Computed values

We ran GFN1-xTB (tight binding) on a freestanding sheet of tungsten diselenide (+2% equibiaxial in-plane strain) and found that its E_strained − E_unstrained is 9.258 meV atom⁻¹ and its avg. in-plane σ2D (tension > 0) is 2.284 N/m.
When W2S3Te (Imm2) (+1% uniaxial strain along [100]) is calculated with rev-vdW-DF2 (remark: doubtful: the gap is so narrow that the bands may be inverted), the directionally averaged hole effective mass (harmonic mean) is 2.048 mₑ.
When LiZnP (F-43m) (+1% uniaxial strain along [001]) is calculated with GLLB-SC, the theoretical minimum direct band gap is 2.672 eV.
We ran AM05 on LiZn (R-3m) and found that its electronic DOS in a window of about ±0.2 eV centered on the Fermi energy is 0.320 states/eV per atom and its average Fermi velocity is 9.820 10⁵ m/s.
When Ga5InPAs5 (Cm, #8) is calculated with PBE+D3(BJ), the electron effective mass is 0.03 mₑ.
When rutile-type vanadium(II) fluoride is calculated with PW91, the highest spin moment of any atom is 2.600 μ_B.
We ran EAM (force field) on PtCo5Fe4 (Cmmm, #65) (remark: without LO-TO splitting) and found that its highest optical phonon frequency at Γ is 319 1/cm.
In the lab, GaAs (F-43m) shows a volume of 22.59 Å³/atom (diffraction). We ran GFN1-xTB (tight binding) on cubic gallium arsenide and found that its atomic volume is 24.1 Å³ per atom.
When NiCo3Si8 (Pm-3m, #221) (12 GPa) is calculated with SevenNet-0 (machine-learned potential), the atomic volume is 12.1 Å³ per atom.
When TiZrSi4 (Amm2, #38) (biaxial ε∥ = +3%, (001) plane) is calculated with PET-MAD-S 1.6 (machine-learned potential), the E_strained − E_unstrained is 24.02 meV atom⁻¹ and the mean in-plane normal stress in the tension-positive convention is 7.866 GPa.
When anti-NiAs-type niobium nitride is calculated with WC (remark: doubtful: it includes the strain energy of another functional's geometry), the relative energy (rocksalt phase = 0) is -150.9 meV atom⁻¹.
We ran PBEsol on In4As3Sb (Pmm2) and found that its theoretical band gap is 0.00 eV.
We ran PBEsol on kesterite-type CZTSe (+1.5% biaxial strain in (001), no Poisson relaxation) and found that its E_strained − E_unstrained is 4.376 meV atom⁻¹ and its mean in-plane normal stress in the tension-positive convention is 2.000 GPa.
When AlInPSb (R3m, #160) (biaxial ε∥ = +1%, (0001) plane) is calculated with CHGNet 0.3.0 (machine-learned potential) (remark: doubtful: it relaxed to a cell whose proportions differ from the given one's by over 8%), the E_strained − E_unstrained is 0.723 meV atom⁻¹ and the mean in-plane normal stress in the tension-positive convention is 0.514 GPa.
When NiCo5Ta2Ti2 (P4mm, #99) is calculated with PBEsol, the E_form is -0.22 eV/atom.
When AlAgOSe (Pmm2, #25) is calculated with PBE+D3(BJ), the a-axis lattice constant is 2.906 angstrom, the b is 5.195 angstrom, the unit-cell parameter c is 6.313 angstrom, the ρ is 4.004 g/cm3 and the mean NN distance is 2.168 angstrom.